DFT results

NaCl-type LiI, (001) in-plane biaxial strain of +1.5%, no out-of-plane cell relaxation; PBE+D3; harmonic mean of the directional hole effective masses 0.863 m_e; ΔE vs. the undeformed cell 1.939 meV atom⁻¹; mean in-plane stress σ∥ (positive = tensile) 0.748 GPa
cubic GaAs, under uniaxial strain of +3% in the [001] direction; DFT-PBEsol; ΔE vs. the undeformed cell 5.037 meV atom⁻¹; applied uniaxial stress (σ > 0 for tension) 2.429 GPa
Mg2SiO4 [#227], at a pressure of 5 GPa; rigid-ion Morse (force field); average volume per atom 9.4 Å^3/atom; vs experiment: Mg2SiO4 (Fd-3m) at ambient pressure: volume = 9.36 Å³/atom (diffraction)
ZrTa2C3 [#164]; DFT-PBE; D(E) averaged from about 0.2 eV below to about 0.2 eV above EF 0.289 states/eV per atom
LiIrAl2 [#225]; DFT (LDA); average volume per atom 13.2 Å^3/atom; vs experiment: volume = 13.54 Å³/atom (diffraction)
CsCl-type RhAl, under uniaxial strain of -1.5% in the [111] direction; DFT (r2SCAN); computed bandgap energy 0.00 eV
c-Si; GW (G₀W₀@PBE); computed lowest direct band-gap energy E_dir 3.179 eV; vs experiment: smallest direct gap = 3.3 eV (diamond, 300 K)
epsilon-Ti2N; DFT (r2SCAN); e-ph resistivity at 300 K (I ∥ ab) 38.73 uOhm cm; c-axis ρe-ph at 300 K 13.66 uOhm cm; electron-phonon coupling strength λ 0.375; electron mean free path (EMFP) at 300 K 5.722 nm
TiNiGe [#216], same cell size and shape as TiPtGe; rSCAN; computed lowest direct band-gap energy E_dir 1.315 eV
SbCuS2 [#156]; DFT-PBEsol; D_calc 5.179 g/cm^3; mean nearest-neighbour distance 2.377 Å; lattice parameter a 3.855 Å; lattice constant c 6.214 Å; ⟨d⟩ from the Sb site to its 6 NNs 2.769 Å; vs experiment: SbCuS2 (chalcostibite, Pnma): density = 4.95 g/cm³ (natural mineral)
HfVB2 [#123]; DFT-PBE; average volume per atom 12.1 Å^3/atom
Rb3VO8 [#121]; PBEsol+U; effective mass of electrons 3.13 m_e
AgCuAl [#156]; DFT-PBEsol; C13 81.20 GPa; C33 221.1 GPa; C44 37.70 GPa; direction-averaged Drude plasma frequency 7.629 eV; intraband plasma frequency ωp (E ∥ ab) 7.363 eV; c-axis unscreened plasma energy 8.134 eV
breithauptite (NiSb) [P63/mmc], +1.5% uniaxial strain along [0001]; DFT-PBEsol; room-temperature resistivity 8.5 uOhm cm
MoZrTiN3 [#107]; RPBE (remark: doubtful: it includes the strain energy of another functional's geometry); E_form -1.18 eV/atom
alpha-Ti, -2.4% (0001) biaxial strain; spline MEAM (force field) (remark: without LO-TO splitting); highest-frequency Γ mode without LO–TO splitting 210 cm^-1
Hf2ZrCN2 [#164]; DFT-PBEsol; room-temperature resistivity 13.2 uOhm cm
K2PtBr4 [#123], (001) in-plane biaxial strain of +2%, no out-of-plane cell relaxation; DFT (r2SCAN); effective mass of electrons 0.78 m_e
hcp Lu; DFT-PBEsol; lattice parameter a 3.443 Å; lattice constant c 5.348 Å; D_calc 10.58 g/cm^3; mean nearest-neighbour distance 3.332 Å; shortest bond length from Lu to its first coordination sphere 3.332 Å; maximum first-shell Lu–neighbour separation r_max 3.443 Å; vs experiment: a = 3.5, c = 5.55 Å (cph), density = 9.849 g/cm³ (hexagonal, 293 K)
Fe3Ag [#221]; DFT-PBEsol; Hill-averaged Poisson ratio 0.345; polycrystalline longitudinal sound velocity 5.371 km s⁻¹; polycrystalline transverse sound velocity 2.610 km s⁻¹; Debye temperature derived from elastic moduli 375.4 K
hexagonal NbB2, +2% (11-20) biaxial strain; DFT-PBEsol; lattice strain perpendicular to the (11-20) planes -0.982 %
TiTaC2 [#166]; DFT (r2SCAN); average volume per atom 10.6 Å^3/atom
HfPtSi [F-43m], +2.4% biaxial strain in the (001) plane; GLLB-SC; harmonic mean of the directional hole effective masses 0.384 m_e
TiTaCu2 [#47]; PET-OMat-S (machine-learned potential); average volume per atom 14.7 Å^3/atom
TiMoN2 [#44]; DFT-PBEsol; lowest zone-center optical phonon frequency (negative if imaginary) 253.4 cm^-1
Y2LuB6 [R-3m]; DFT-PBE; D(E) averaged from about 0.4 eV below to about 0.4 eV above EF 0.309 states/eV per atom; shear modulus (VRH average) 159.5 GPa; E_VRH 364.0 GPa; energy of mixing ΔE_mix (reference states: YB2 and LuB2, both in space group P6/mmm) 6.210 meV atom⁻¹; Hill-averaged Poisson ratio 0.141; polycrystalline longitudinal sound velocity 7.638 km s⁻¹
PdZnF6 [#148]; DFT-PBEsol (remark: doubtful); mean coefficient of linear thermal expansion at T = 300 K 18.54 10⁻⁶/K
K4ZnAs2 [R-3m]; DFT-PBEsol; shear modulus (VRH average) 7.89 GPa; E_VRH 20.43 GPa; C11 29.96 GPa; C12 9.65 GPa; C13 7.25 GPa; C33 41.13 GPa
AgRh [P4/mmm]; DFT (LDA) (remark: doubtful); magnetic moment per atom 0.13 μB per atom
ordered Sc0.75Al0.25N [#139]; optB88-vdW; harmonic mean of the directional hole effective masses 0.333 m_e
α-GeTe [#160], (0001) in-plane biaxial strain of -3%, no out-of-plane cell relaxation; PET-OMAD-S (machine-learned potential); ΔE vs. the undeformed cell 16.25 meV atom⁻¹; mean in-plane stress σ∥ (positive = tensile) -3.533 GPa
rock salt ZnO, at a pressure of 12 GPa; DFT (LDA); harmonic mean of the directional hole effective masses 0.722 m_e; shear modulus (VRH average) 89.90 GPa; E_VRH 242.1 GPa; C11 384.0 GPa; C12 201.7 GPa; vs experiment: ZnO (hexagonal, P63mc) at ambient pressure: Young's modulus = 122 GPa (polycrystal, 293 K); ZnO (wurtzite, P63mc) at ambient pressure: hole mass = 0.59 m_e; ZnO (zincite, P63mc) at ambient pressure: shear modulus = 44.2 GPa (polycrystal, 298 K, 99% dense, ultrasonic interferometry)